compound & symmetry & system & functional & remark & result & experimental value \\
\hline
SnMgGe$_{2}$O$_{6}$(001) surface & C2/c, #15 & 10.7 Å thick layer & DFT-r2SCAN & - & surface energy σ 0.77 J m-2 & - \\
Pd$_{3}$V & P6$_{3}$/mmc, #194 & - & DFT-r2SCAN & - & theoretical VBM–CBM gap 0.00 eV & - \\
SnHg$_{2}$GeAs$_{4}$ & I-4, #82 & - & DFT-HSE06 & - & theoretical VBM–CBM gap 0.00 eV & - \\
ScY$_{4}$Sb$_{5}$ & - & (100)-oriented film, thickness ≈ 14 Å, indexed as {310} in the underlying cubic cell & DFT-PBEsol & - & WF 4.19 eV & - \\
SnNbTaTe$_{6}$ & Cm, #8 & - & PET-OMAD-S (machine-learned potential) & doubtful: it includes the strain energy of another functional's geometry & excess enthalpy over a mechanical mixture of C2/m Ta$_{2}$SnTe$_{6}$ and C2/m Nb$_{2}$SnTe$_{6}$ 0.590 meV atom⁻¹ & - \\
CdMgSSe & P3m1, #156 & arsenic substitutional on sulfur (As$_\text{S}$) (site 3 of 3), substituted fraction x = 1/9 & DFT (LDA) & doubtful: it includes the strain energy of another functional's geometry & substitution energy 3.33 eV & - \\
ZnLiCl$_{3}$ & C2/m, #12 & - & r²SCAN+D3(BJ) & - & unit-cell parameter a 12.41 Å; unit-cell edge length b 3.623 Å; lattice parameter c 9.876 Å & - \\
Nb$_{7}$BaO$_{9}$ & P4/mmm, #123 & zirconium substitutional on niobium (Zr$_\text{Nb}$) (site 3 of 3), substituted fraction x = 1/14 & PBEsol+DMFT & - & largest persistent d-electron local moment in the paramagnet 0.110 μB; largest instantaneous d-shell magnetic moment 1.579 μB & - \\
CuY$_{3}$SiSe$_{7}$ & P6$_{3}$, #173 & iodine substitutional on selenium (I$_\text{Se}$) (site 2 of 3), substituted fraction x = 1/14 & SOGGA & doubtful & total magnetic moment per cell 0.373 μB; highest spin magnetic moment among all atomic sites 0.069 μB & - \\
RhYGe(110) surface & Pnma, #62 & 5.4 Å thick layer & DFT-r2SCAN & - & surface energy σ 1.70 J m-2 & - \\
MoMgN$_{2}$(11-20) surface & P6$_{3}$/mmc, #194 & 7.2 Å thick layer & r²SCAN+D3(BJ) & - & theoretical VBM–CBM gap 0.23 eV & - \\
AgPt$_{5}$Mg$_{6}$ & - & (001)-oriented film, ~14 Å slab cut parallel to {101} of the tetragonal parent structure, with In occupying the outermost Mg sites & DFT-PBEsol & - & density of states N(E) averaged over approximately E$_{F}$ ± 0.2 eV 0.299 states/eV per atom & - \\
AlY$_{3}$Se$_{2}$(001) surface & Immm, #71 & 6.3 Å thick layer & BLYP & doubtful: the average over energy may be far from the value at the Fermi level itself, and can even change the other way & density of states N(E) averaged over approximately E$_{F}$ ± 0.2 eV 0.509 states/eV per atom & - \\
BaSnO3 & R-3 & neutral O vacancy, 40-atom cell & DFT-r2SCAN & - & displacement d$_{max}$ of the most displaced host atom 0.511 Å & - \\
4H-ZnS & P6$_{3}$mc, #186 & - & MACE-MPA-0 (machine-learned potential) & - & mean atomic volume 20.2 Å3/atom & volume = 19.81 Å³/atom (4-layer polytype, diffraction) \\
LaScO3 & P21/m & (001) surface, 12.8 Å film & DFT-HSE06 & - & mean NN distance 2.088 Å; film thickness (nucleus to nucleus) 10.94 Å; minimum interatomic distance 1.983 Å & - \\